Calculated properties

Task: estimate the PET-MAD-S 1.6 (machine-learned potential) result for Mo2Ta2CN (space group P-3m1, No. 164) (remark: without LO-TO splitting).
Answer: top zone-centre optical mode 606 cm⁻¹

Task: estimate the r²SCAN result for Ru3Ni3Ge2Si (space group P-62m).
Answer: formation energy per atom -0.32 eV atom⁻¹

Q: What does HSE06 give for ordered Ta0.5Nb0.5W0.5Mo0.5 (space group I4/mmm, No. 139) (-1% (001) biaxial strain)?
A: The wavenumber of the lowest-lying optical phonon at the Brillouin zone centre (negative if imaginary) is 117.6 cm⁻¹.

Task: estimate the HSE06 result for ScTe (space group P63/mmc, No. 194) (+0.8% (0001) biaxial strain).
Answer: wavenumber of the lowest-lying optical phonon at the Brillouin zone centre (negative if imaginary) 75.45 cm⁻¹

Q: What does PBEsol give for RuNi2Co (space group I4/mmm, No. 139)?
A: The compression modulus is 274 GPa.

Q: What does optB88-vdW give for NiSb2 (space group Fm-3m, No. 225)?
A: The cell volume per atom is 22.2 Å³/atom.
As measured, NiSb2 (Pnnm) has a volume of 20.95 Å³/atom (diffraction).

Task: estimate the HSE06 result for AlNi2La2Si (space group P4mm, No. 99).
Answer: theoretical VBM–CBM gap 0.00 eV

Task: estimate the PBEsol result for TaLiN2 (space group I-42d, No. 122).
Answer: electron band mass 0.49 mₑ

Q: What does r²SCAN give for ordered Li2S0.5Se0.5 (space group P4/mmm, No. 123)?
A: The cell parameter a is 4.115 Å, the c-axis lattice parameter is 5.844 Å, the D_calc is 2.329 g/cm³ and the average nearest-neighbor distance ⟨dNN⟩ is 2.504 Å.

Q: What does HSE06 give for GaHg2AgSeS3 (space group Cm, No. 8)?
A: The theoretical VBM–CBM gap is 1.03 eV.

Q: What does r²SCAN+D4 give for CdZn6S7 (space group R3m)?
A: The theoretical VBM–CBM gap is 2.14 eV.

Q: What does HSE06 give for ordered Ba0.5Sr0.5SeO3 (space group R-3, No. 148) (+1% [1-100] uniaxial strain)?
A: The theoretical VBM–CBM gap is 5.66 eV.

Q: What does PBEsol give for ordered Hf0.5Ti0.5MoN2 (space group P2/m, No. 10)?
A: The average Ti-site bond length (6 nearest neighbors) is 2.158 Å.

Q: What does r²SCAN+SOC give for η-Sn4Au (space group Ccce, No. 68) (-0.8% [001] uniaxial strain)?
A: The cell volume per atom is 25.3 Å³/atom.
In the lab, unstrained Sn4Au (Aea2) shows a volume of 24.84 Å³/atom (diffraction).

Task: estimate the HSE06 result for VMgGe (space group P4/nmm, No. 129) (under 2 GPa).
Answer: theoretical VBM–CBM gap 0.00 eV

Q: What does r²SCAN give for Sr2TlIO6 (space group R3)?
A: The cell volume per atom is 17.1 Å³/atom.